Simulation summary

DFT-HSE06 gives the point defect Ni_{Cr} in AlGa2CrO6 (R3) (sublattice concentration 1/4) (remark: doubtful: it includes the strain energy of another functional's geometry) a substitution energy of 3.98 eV. SOGGA gives a 2D sheet of ordered Hf0.5Ti0.5S0.5Se1.5 (C2/m) (1 ML) (remark: doubtful: it includes the strain energy of another functional's geometry) a formation enthalpy of -1.22 eV atom⁻¹. r2SCAN+SOC gives the (101) surface of HfPdZn4 (P4/mmm) (11.5 Å film) an E_vac − EF of 4.20 eV. MACE-MPA-0 (machine-learned potential) gives HgCd2Te3(0 1 0) surface (Imm2) (film thickness 13.8 Å) a surface energy per unit area of 0.17 J/m2. rVV10 gives the point defect V_{Se}^{0} (site 4 of 4) in Pt3SnS4Se4 (Cm) (supercell of 36 atoms) an average displacement of first-nearest-neighbor atoms away from the defect site of -0.020 Å and a largest displacement of a host atom of 0.120 Å. DFT-HSE06 gives Cu3ZrHf(0 0 1) surface (Cmcm) (film thickness 8.4 Å) a calculated bandgap energy of 0.00 eV. HSE06+D3(BJ) gives a sheet of WMoS2Se2 (Pmc21) (1 layer) a calculated bandgap energy of 2.08 eV. Experimentally, WMoS2Se2 (alloy, P63/mmc) has an optical gap of 1.74 eV (nanostructure, UV-Vis absorbance). DFT-HSE06 predicts that Yb2Sb4O8BrCl (I4/mmm) (remark: doubtful: it includes the strain energy of another functional's geometry) has an alloy formation enthalpy from the P4/mmm parent compounds YbSb2O4Br and YbSb2O4Cl of -2.133 meV/atom.